DFT results

anatase TiO2 (space group I41/amd), +1.6% uniaxial strain parallel to [001] by DFT (r2SCAN) (remark: without LO-TO splitting) => highest zone-center phonon frequency 638 cm⁻¹ [experiment: unstrained TiO2 (anatase, I41/amd): highest zone-centre phonon 639 cm⁻¹ (powder, Raman)]
MgAgI3 (space group R-3) by DFT (r2SCAN) (remark: without LO-TO splitting) => highest zone-center phonon frequency 229 cm⁻¹
Ag2NaTa3O9 (space group P-3m1) by DFT (r2SCAN) (remark: without LO-TO splitting) => highest zone-center phonon frequency 948 cm⁻¹
MnNi2Al3 (space group P4/mmm) by PET-OMat-S (machine-learned potential) (remark: without LO-TO splitting) => highest zone-center phonon frequency 336 cm⁻¹
K7TaO6 (space group R3) by MACE-MPA-0+D3(BJ) (machine-learned potential) (remark: without LO-TO splitting) => highest zone-center phonon frequency 617 cm⁻¹
TaAl2 (space group Cmmm) by SevenNet-l3i5 (machine-learned potential) (remark: without LO-TO splitting) => highest zone-center phonon frequency 355 cm⁻¹
LaCu2Ga3 (space group P6/mmm) by DFT (PBEsol) (remark: without LO-TO splitting) => highest zone-center phonon frequency 249 cm⁻¹
AlBN2 (space group Pm) by rVV10 (remark: without LO-TO splitting) => highest zone-center phonon frequency 1397 cm⁻¹
MgHgS2 (space group R3m) by DFT (PBEsol) (remark: without LO-TO splitting) => highest zone-center phonon frequency 329 cm⁻¹
elpasolite K2LiAlH6, at 1.5 GPa by DFT (r2SCAN) (remark: without LO-TO splitting) => highest zone-center phonon frequency 1554 cm⁻¹
GaAlNP (space group P2221) by PET-OMAD-S (machine-learned potential) (remark: without LO-TO splitting) => highest zone-center phonon frequency 553 cm⁻¹
Ti2RuZn (space group P4/mmm), -2% uniaxial strain parallel to [001] by DFT (PBEsol) (remark: without LO-TO splitting) => highest zone-center phonon frequency 314 cm⁻¹
V4NiGa (space group Cmmm) by MACE-MPA-0 (machine-learned potential) (remark: without LO-TO splitting) => highest zone-center phonon frequency 234 cm⁻¹
W7Ru (space group C2/m) by DFT (PBEsol) (remark: without LO-TO splitting) => highest zone-center phonon frequency 219 cm⁻¹
InGaS3 (space group P21/m), using the InGaSe3 cell parameters by rVV10 (remark: without LO-TO splitting) => highest zone-center phonon frequency 314 cm⁻¹
SrLuAgSe3 (space group Cmcm) by DFT (PBEsol) (remark: without LO-TO splitting) => highest zone-center phonon frequency 188 cm⁻¹
Ga4PAsSb2 (space group I-4) by PET-MAD-S 1.6 (machine-learned potential) (remark: without LO-TO splitting) => highest zone-center phonon frequency 330 cm⁻¹
ReFeNi (space group P3m1) by DFT (PBEsol) (remark: not the ground state; without LO-TO splitting) => highest zone-center phonon frequency 267 cm⁻¹
ThSiSe (space group I4/mmm), +3% shear strain between [110] and [001] by DFT (r2SCAN) (remark: without LO-TO splitting) => highest zone-center phonon frequency 314 cm⁻¹
Mg2SnTe3 (space group P-3m1) by PET-OMat-S (machine-learned potential) (remark: without LO-TO splitting) => highest zone-center phonon frequency 244 cm⁻¹
CoPd3 (space group P4/mmm), -2% (001) biaxial strain by MEAM (force field) (remark: without LO-TO splitting) => highest zone-center phonon frequency 287 cm⁻¹
BeCdSeTe (space group Pmm2), +0.5% (100) biaxial strain by optPBE-vdW (remark: without LO-TO splitting) => highest zone-center phonon frequency 441 cm⁻¹
Ca2Sn3O8 (space group C2/m), at 15 GPa by DFT (r2SCAN) (remark: without LO-TO splitting) => highest zone-center phonon frequency 693 cm⁻¹
MoPt2-type VNi2, -0.8% (001) biaxial strain by DFT (r2SCAN) (remark: without LO-TO splitting) => highest zone-center phonon frequency 287 cm⁻¹